r2SCAN gives NbSiAs (P4/nmm) (-1% biaxial strain in the (001) plane) a volume of 16.0 Å³ per atom. Measurements on unstrained NbSiAs (P4/nmm) find a volume of 16.04 Å³/atom (diffraction). WC gives C (Fd-3m) (+0.8% biaxial strain in the (001) plane) a volume of 5.8 Å³ per atom. Experiment gives unstrained C (Fd-3m) a volume of 5.67 Å³/atom (293 K, diffraction). PBE predicts that strontiofluorite (SrF2) (-1.2% isotropic strain within the (001) plane) has a volume of 16.8 Å³ per atom. In the lab, unstrained SrF2 (Fm-3m) shows a volume of 15.54 Å³/atom (diffraction). BLYP gives hcp Y (external pressure of 4.5 GPa) a density of states within about 0.2 eV of the Fermi level of 1.823 states/eV per atom, a mean Fermi velocity of 2.718 10⁵ m/s, a Drude plasma energy (mean over directions) of 4.664 eV, a Drude plasma energy (in the basal plane) of 3.988 eV, a Drude plasma energy (along c) of 5.782 eV and a resistivity times mean free path, ρλ (mean over directions) of 8.596 10⁻¹⁶ Ω m². PET-OMAD-S (machine-learned potential) gives Ga2PBi (I-42d, tetragonal) a bulk modulus of 55 GPa. LAK gives MgO (Fm-3m) (-3.6% biaxial strain in the (111) plane) a volume of 8.7 Å³ per atom. In experiments on unstrained MgO (Fm-3m), the volume is 9.35 Å³/atom (300 K, diffraction). PBEsol gives the Y-Au-Sn compound YAuSn (P63mc, hexagonal) (in the unit cell of YAuGe) a calculated band gap of 0.00 eV. PBEsol gives Rh (Fm-3m) a bulk modulus of 297 GPa. When it is measured, the bulk modulus is 270.4 GPa (300 K). PBE+D3 predicts that cubic perovskite CsCdBr3 (remark: doubtful) has a hole mass (harmonic mean over directions) of 1.167 m_e. PET-OMAD-S (machine-learned potential) predicts that the strontium germanide Sr2Ge (Pnma, orthorhombic) (remark: without LO-TO splitting) has a top optical phonon of 159 cm⁻¹. PBE gives zinc-blende GaSb (F-43m) (-3.6% biaxial strain in the (001) plane) a volume of 28.7 Å³ per atom. PBEsol gives wurtzite BeS a volume of 14.2 Å³ per atom. r2SCAN predicts that AlB2-type HfB2 (P6/mmm, hexagonal) (external pressure of 2.5 GPa) has a density of states within about 0.2 eV of the Fermi level of 0.095 states/eV per atom, a Drude plasma energy (mean over directions) of 4.856 eV, a Drude plasma energy (in the basal plane) of 4.936 eV, a Drude plasma energy (along c) of 4.691 eV, a resistivity times mean free path, ρλ (mean over directions) of 21.61 10⁻¹⁶ Ω m² and a resistivity times mean free path, ρλ (in the basal plane) of 20.93 10⁻¹⁶ Ω m². PBEsol predicts that antifluorite Li2Te (external pressure of 4.5 GPa) has a volume of 19.7 Å³ per atom. Experimentally, Li2Te (Fm-3m) at ambient pressure has a volume of 22.93 Å³/atom (diffraction). PBEsol predicts that the lithium arsenide Li3As (P63/mmc, hexagonal) (+2% uniaxial strain parallel to [0001]) (remark: without LO-TO splitting) has a top optical phonon of 441 cm⁻¹. PBEsol predicts that α-LiAlO2 (R-3m) (+3.38% shear strain between [0001] and [1-100]) has a calculated band gap of 6.33 eV. PW91 predicts that the titanium selenide TiSe (P-6m2, hexagonal) has a volume of 17.7 Å³ per atom. In experiments on TiSe (P63/mmc), the volume is 17.06 Å³/atom (diffraction). PBEsol predicts that rocksalt TiN (Fm-3m, cubic) has a density of states within about 0.2 eV of the Fermi level of 0.404 states/eV per atom, a mean Fermi velocity of 7.307 10⁵ m/s, a Drude plasma energy (mean over directions) of 7.927 eV and a resistivity times mean free path, ρλ (mean over directions) of 5.929 10⁻¹⁶ Ω m². When TiN (Fm-3m) is measured, the plasma energy is 7 eV. r2SCAN predicts that hcp Re (P63/mmc) (at 10 GPa) has a resistivity times mean free path, ρλ (along c) of 4.491 10⁻¹⁶ Ω m². PBEsol gives NaCl-type HfC (external pressure of 4 GPa) a density of states within about 0.2 eV of the Fermi level of 0.144 states/eV per atom, a Drude plasma energy (mean over directions) of 3.546 eV and a resistivity times mean free path, ρλ (mean over directions) of 27.05 10⁻¹⁶ Ω m². PBEsol gives HgZnSeTe (Pmm2, orthorhombic) a volume of 28.3 Å³ per atom. PBEsol gives Hf2ZrC2N (P-3m1, trigonal) a lowest optical phonon at the zone centre (negative if imaginary) of 103.0 cm⁻¹, a resistivity from phonons at 300 K (in the basal plane) of 9.059 μΩ cm, a resistivity from phonons at 300 K (along c) of 15.53 μΩ cm, an electron-phonon coupling constant λ of 0.283 and an electrons' mean free path at 300 K of 15.54 nm. LAK predicts that Mg3Sb2 (P-3m1) (+1.5% biaxial strain in the (0001) plane) has a calculated band gap of 0.31 eV. In the lab, unstrained Mg3Sb2 (α, P-3m1) shows a band gap of 0.82 eV (298 K). PBEsol predicts that cubic V3Si has a volume of 12.5 Å³ per atom. As measured, V3Si (Pm-3n) has a volume of 13.24 Å³/atom (diffraction). PBE predicts that the titanium niobium hydride Ti3NbH8 (Pm-3m, cubic) (remark: doubtful: it includes the strain energy of another functional's geometry) has an energy of formation of -0.42 eV per atom. PBE+D3(BJ) predicts that T2-MgAl2C2 (P-3m1) (+1.6% biaxial strain in the (11-20) plane, other dimensions held) has an energy relative to the unstrained cell of 5.624 meV/atom and a mean in-plane stress, positive in tension of 5.095 GPa. LDA gives B3 BeTe (external pressure of 2 GPa) a volume of 20.8 Å³ per atom. PBEsol predicts that sphalerite (ZnS) has a mean electron mass of 0.17 electron masses. Experiment gives it an electron mass of 0.34 m_e (cubic). PBEsol gives hexagonal MgB2 (-1.6% uniaxial strain parallel to [0001]) a mean transverse strain of 0.088 %. EAM (force field) predicts that TiMo2 (P-3m1) has a lowest optical phonon at the zone centre (negative if imaginary) of 149.9 cm⁻¹. PET-OMAD-S (machine-learned potential) predicts that In3BN4 (P-43m, cubic) has a shear modulus (Hill average) of 85.60 GPa, a Young's modulus (Hill average) of 220.0 GPa, a highest zone-centre vibration of the computed cell of 685.0 cm⁻¹, an energy of mixing from BN and InN in the F-43m structure of 280.7 meV/atom, a Poisson's ratio (Hill average) of 0.285 and a longitudinal speed of sound in a polycrystal of 6.432 km/s. PBEsol gives the La-Hg compound LaHg2 (P6/mmm, hexagonal) a bulk modulus of 63 GPa.